Q: What does PBEsol give for L12 YPt$_{3}$ in Pm$\bar{3}$m (remark: without LO-TO splitting)?
A: The highest optical phonon frequency at Γ is 203 cm-1.

Q: What does PBEsol give for cubic HgF$_{2}$ (remark: without LO-TO splitting)?
A: The highest optical phonon frequency at Γ is 239 cm-1.

Measurements on LiF (Fm-3m) at ambient pressure find a highest zone-centre phonon of 305.2 cm⁻¹.
Task: estimate the PBEsol result for LiF in Fm-3m (at 3 GPa) (remark: without LO-TO splitting).
Answer: highest optical phonon frequency at Γ 340 cm-1

Q: What does PBEsol give for As1 Mg1 Ni1 in F$\bar{4}$3m (remark: without LO-TO splitting)?
A: The highest optical phonon frequency at Γ is 291 cm-1.

Task: estimate the r²SCAN result for NiSi2 in Fm-3m (+4.5% shear strain between [001] and [110]) (remark: without LO-TO splitting).
Answer: highest optical phonon frequency at Γ 351 cm-1

Q: What does PBEsol give for Hf1 Ir3 in Pm$\bar{3}$m (remark: without LO-TO splitting)?
A: The highest optical phonon frequency at Γ is 179 cm-1.

Q: What does PBE+D3(BJ) give for B2 LuAu in Pm$\bar{3}$m ((001) biaxial strain, ε = +1.5%) (remark: without LO-TO splitting)?
A: The highest optical phonon frequency at Γ is 90 cm-1.

Task: estimate the PBEsol result for Al1 B1 P2 in P$\bar{4}$m2 (remark: without LO-TO splitting).
Answer: highest optical phonon frequency at Γ 667 cm-1